We ran r2SCAN on Pd72AuSi23 [P1] and found that its volume is 14.6 Å³/atom.
In experiments on LiNbS2 (P63/mmc), the volume is 15.49 Å³/atom (diffraction). We ran r²SCAN+rVV10 on 2H-LiNbS2 and found that its volume is 15.7 Å³/atom.
When MoN2Ti [No. 59] is calculated with r2SCAN, the volume is 9.7 Å³/atom.
When Ba16Ge16Si15W [No. 146] is calculated with r2SCAN, the volume is 26.8 Å³/atom.
As measured, KCrS2 (R-3m) has a volume of 19.99 Å³/atom (diffraction). We ran r²SCAN+rVV10 on potassium chromium disulfide [No. 166] and found that its volume is 20.1 Å³/atom.
In experiments on GeHfTe4 (Cmc21), the volume is 29.03 Å³/atom (290 K, diffraction). We ran r²SCAN+rVV10 on GeHfTe4 [No. 36] and found that its volume is 29.7 Å³/atom.
We ran r²SCAN+rVV10 on Ca3Ag3Zn8 [Immm] and found that its volume is 18.5 Å³/atom.
When Nb2Ni7 [No. 12] is calculated with r2SCAN, the volume is 11.9 Å³/atom.
When NiSiSr2 [No. 63] is calculated with r2SCAN, the volume is 24.6 Å³/atom.
We ran r²SCAN+rVV10 on Bi7RuSb24S48 [Cm] and found that its volume is 24.8 Å³/atom.
We ran r²SCAN+U on B2FeO6Sn [No. 148] and found that its volume is 9.9 Å³/atom.
We ran r2SCAN on Hf3OZr [No. 148] and found that its volume is 18.5 Å³/atom.
As measured, Al5Mo (P6322) has a volume of 15.43 Å³/atom (diffraction). We ran r2SCAN on Al5Mo [No. 182] (NM calculation) and found that its volume is 15.1 Å³/atom.
When Ge2S [No. 63] is calculated with r²SCAN+D4, the volume is 23.1 Å³/atom.
When Ge3Y4 [No. 220] is calculated with r²SCAN+rVV10, the volume is 24.5 Å³/atom.
We ran r2SCAN on Ba24O36WZr5 [No. 147] and found that its volume is 18.3 Å³/atom.